Computed values

compound; space group; case; measured; functional; remark; result
α-ThSi2-type LaSi₂; -; (100)-oriented surface, 4.3-Å-thick slab; -; PBE; doubtful; density of states within about 0.2 eV of the Fermi level 0.308 states/eV per atom
Al₂In₁₀AsPSb₁₀; P1; -; -; MACE-MPA-0 (machine-learned potential); -; volume 34 Å³ per atom
GaBAl₂N₄; Pm; -; -; GW (G₀W₀@PBE); -; computed band gap 5.3 eV
rhombohedral Bi2Se3; R-3m; sheet, 1 layer; -; PBE+D3(BJ); -; formation energy -0.3 eV per atom
MgHgZn4O6; Cm; -; -; r2SCAN; doubtful: it includes the strain energy of another functional's geometry; formation energy -1.6 eV per atom
SnSi₅; P3m1; (11-20)-oriented surface, d_slab = 7.9 Å, hydrogen termination; -; r2SCAN; -; surface energy relative to the bulk and H2 molecules 0.071 J/m²
orthorhombic PdS2; Pbca; -; -; LDA; -; density of states within about 0.4 eV of the Fermi level 0.182 states/eV per atom
SrBa₂Cl₆; P-62m; -; -; PBEsol; -; "transverse speed of sound in a polycrystal 2.122 km/s; elastic Debye temperature 236.1 K"
MoTa₂; Fmmm; (001)-oriented surface, 20.4-Å-thick slab; -; PW91; doubtful: it includes the strain energy of another functional's geometry; surface energy 2.5 J/m²
Ni₅Co₄Fe₃; Pm; -; -; PBEsol; -; "lattice constant a 4.913 Å; lattice constant b 3.508 Å; lattice constant c 7.759 Å"
SO6I2; C2/c; sheet, 2 layers; -; PBE+D3(BJ); -; "mean distance to the nearest neighbour 1.720 Å; height between the outermost atoms 6.053 Å; mean spacing of the layers 4.215 Å"
zinc-blende GaP; -; Ge_Ga center, 25% Ge doping; -; r2SCAN; -; "lattice constant a 5.488 Å; mean distance from the doped site to its 4 nearest neighbours 2.415 Å; change in volume per atom 2.019 %"
Sn₂TiS₃Se₃; P3m1; Bi_Sn center (next to 3 S and 3 Se), 12.5% Bi doping; -; rev-vdW-DF2; -; density of states within about 0.4 eV of the Fermi level 0.228 states/eV per atom
HgZnTe2; P3m1; (11-20) surface, 4.5 Å film; -; PBE; -; "mean distance to the nearest neighbour 2.646 Å; distance between the film's outermost nuclei 2.936 Å; shortest distance between two atoms 2.599 Å"
ferroelectric LiTaO3; R3c; Nb substituting for Ta, 1 in 8; undoped LiTaO3 (R3c): band gap 4.7 eV; PBE; -; "computed widest gap near the Fermi level 3.616 eV; computed gap between filled and empty levels 3.616 eV"
In2Al8P5SbAs4; Cm; -; -; PBEsol; -; volume 24 Å³ per atom
HgCd₂SeTe₂; Imm2; -; -; r2SCAN; -; "lattice constant a 4.561 Å; lattice constant b 4.561 Å; lattice constant c 19.18 Å; density 6.324 g/cm³; mean distance to the nearest neighbour 2.762 Å; mean distance from Se to its 4 nearest neighbours 2.705 Å"
MoTaN₂; Pmm2; O_N center (next to 2 Mo and 4 Ta), 12.5% O doping; -; r2SCAN; -; "lattice constant a 2.882 Å; lattice constant b 2.898 Å; lattice constant c 5.077 Å; mean distance from the doped site to its 6 nearest neighbours 2.276 Å; change in volume per atom 1.172 %"
rock-salt ZnO; -; -; ZnO (P63mc): volume 11.90 Å³/atom (293 K, diffraction); PET-OMat-S (machine-learned potential); -; volume 10 Å³ per atom
PbGe₂SiO₈; C2; -; -; RPBE; -; "computed widest gap near the Fermi level 2.080 eV; computed gap between filled and empty levels 1.742 eV"
PdPtSi₂; P2₁/m; -; -; PET-OMAD-S (machine-learned potential); -; "shear modulus (Hill average) 63.15 GPa; Young's modulus (Hill average) 168.7 GPa"
WTaHf₆C₈; I4/mmm; -; -; PET-OMAD-S (machine-learned potential); -; bulk modulus 252 GPa
Ga3Al2N5; Cm; -; Al0.4Ga0.6N (alloy, wurtzite, P63mc): band gap 4.22 eV (film, 295 K, optical transmission); PBE+D3; -; "computed widest gap near the Fermi level 2.581 eV; computed gap between filled and empty levels 2.581 eV"
Ni₄Mn₄Co₄CuFe₃; I4mm; -; -; PET-OMat-S (machine-learned potential); -; volume 12 Å³ per atom
Zr₃Si₂; -; (100)-oriented slab, with a thickness of about 11 Å; -; PBE; -; "lattice constant a 3.696 Å; lattice constant b 7.111 Å; mean distance to the nearest neighbour 2.635 Å; height between the outermost atoms 9.289 Å"
Pt₂MoSi₃; Pmc2₁; -; -; PBE; -; density of states within about 0.4 eV of the Fermi level 0.220 states/eV per atom
GaIn₂P₂As; Imm2; (010)-oriented surface, 8.2-Å-thick slab; -; PBEsol; -; surface energy 0.7 J/m²
BiSbSeTe₂; P2₁/m; free-standing 2D crystal, 1-layer slab; -; PBE+D3(BJ); -; ionization potential 5.1 eV
nickeline (NiAs); P6₃/mmc; -; -; revPBE; -; density of states within about 0.4 eV of the Fermi level 0.618 states/eV per atom
ZnLiPTe₃Se; P1; -; -; r2SCAN; doubtful: it includes the strain energy of another functional's geometry; energy of mixing from LiZnPTe4 and LiZnPSe4 in the I-4 structure 16.03 meV/atom
Ru₂Mg₃; P4₁32; -; -; PET-MAD-S 1.6 (machine-learned potential); -; formation energy -0.1 eV per atom
chalcopyrite InCuTe₂; -; (110)-oriented surface, 6.5-Å-thick slab; -; LDA; -; surface energy 0.5 J/m²